Calculated properties

At the PET-OMat-S (machine-learned potential) level, VCuNi (space group Imm2, no. 44) shows a compression modulus of 179 GPa. According to GGA-PBE, PbSiGe2 (space group P2) has a calculated energy gap of 0.00 eV. At the MACE-MPA-0 (machine-learned potential) level, HfVNb2Si8 (space group Imm2, no. 44) (remark: without LO-TO splitting) shows a maximum zone-center phonon frequency (no LO-TO splitting) of 420 cm-1. According to GGA-PBEsol, FeCoNi (space group P3m1) (+1.2% shear strain between [0001] and [1-100]) has a net magnetic moment μ of 1.61 μ_B/atom. When unstrained Fe0.333Co0.333Ni0.333 (alloy, Fm-3m) is measured, the saturation moment per atom is 1.702 μB (5 K, SQUID magnetometry). At the GGA-PBE level, NiAsSe (space group P213, no. 198) (at 16 GPa) shows a DOS near EF (about ±0.4 eV) of 0.446 states/eV per atom. According to GGA-PBE, LaMn2Si2 (space group I4/mmm, no. 139) (+1.5% uniaxial strain along [110]) has an average transverse strain of -0.390 %. According to MACE-MPA-0 (machine-learned potential), BaTaPO2 (space group P4/mmm) has an elastic stiffness c44 of 37.92 GPa, an isotropic Poisson ratio (VRH) of 0.280, a polycrystalline longitudinal elastic wave velocity vl of 5.277 km/s, an isotropic aggregate VS of 2.919 km/s and a Debye temperature derived from elastic moduli of 372.0 K. According to SCAN, ScAuGe (space group P63mc, no. 186) (+3% biaxial strain in the (11-20) plane, other dimensions held) (remark: doubtful: the average over energy may be far from the value at the Fermi level itself, and can even change the other way) has a DOS near EF (about ±0.2 eV) of 0.365 states/eV per atom. At the GGA-PBEsol level, La3Tl (space group Pm-3m, no. 221) (+1.2% biaxial strain in the (001) plane) shows an atomic volume of 31.0 Å³ per atom. Measurements on unstrained La3Tl (Pm-3m) find a volume of 32.39 Å³/atom (diffraction). At the r²SCAN level, a sheet of SnPt2S6 shows a calculated energy gap of 2.18 eV. At the B3PW91 level, alpha-tin monoselenide shows a calculated energy gap of 1.53 eV. Measurements on it find a band gap of 0.9 eV (Pnma, indirect). At the r²SCAN level, Ba2ReCrO6 (space group I4/mmm, no. 139) shows a net magnetic moment μ of 0.00 μ_B/atom.